Au1 Ir1 Se2 (No. 166) by GGA-PBEsol → single-crystal elastic constant C13 89.52 GPa, single-crystal elastic constant C33 285.6 GPa, single-crystal elastic constant C44 13.86 GPa, ν$_H$ 0.377, polycrystalline longitudinal elastic wave velocity v$_l$ 3.772 km s⁻¹, polycrystalline transverse sound velocity 1.676 km s⁻¹
Au2 Pt3 (No. 164), biaxially strained by +2% in the (11$\bar{2}$0) plane by r²SCAN → unit-cell parameter a 2.824 angstrom, unit-cell edge length c 12.17 angstrom, calculated density 19.72 g/cm³, mean nearest-neighbour (NN) spacing 2.744 angstrom, d$_{min}$(Pt–first shell) 2.744 angstrom, maximum first-shell bond length around platinum 2.944 angstrom
Au1 Mg1 Rb1 S2 (No. 67) by WC (remark: doubtful: it includes the strain energy of another functional's geometry) → enthalpy of formation -1.02 eV/atom
As2 Cu1 Sc3 Te2 (No. 115) by optB88-vdW → CBM effective mass 1.88 m0
Cu2 Si1 (No. 71) by PET-OMat-S (machine-learned potential) → frequency of the lowest Γ-point optical mode (negative values denote imaginary frequencies) 129.7 1/cm
Li2 O3 Rb1 (No. 44) by vdW-DF2 → enthalpy of formation -1.50 eV/atom
HfIr2Cu (P4/mmm) by GGA-PBEsol (remark: without LO-TO splitting) → top zone-centre optical mode 209 1/cm
Cl2 I1 Na1 (No. 15), biaxially strained by +2% in the (001) plane by r²SCAN (remark: without LO-TO splitting) → top zone-centre optical mode 261 1/cm
As2 Cu2 Pb1 Sr1 (No. 164) by MS2 (remark: doubtful: it includes the strain energy of another functional's geometry) → enthalpy of formation -0.39 eV/atom
C1 Ga2 La1 Mo2 (No. 123) by PET-OMAD-S (machine-learned potential) (remark: without LO-TO splitting) → top zone-centre optical mode 610 1/cm
Al2 In1 P2 Sb1 (No. 119) by GGA-PBEsol → polycrystalline transverse sound velocity 2.973 km s⁻¹, elastic-constant Debye temperature T$_D$ 338.1 K
Mg1 O1 by WC → computed energy gap 4.68 eV; vs measured: band gap 7.8 eV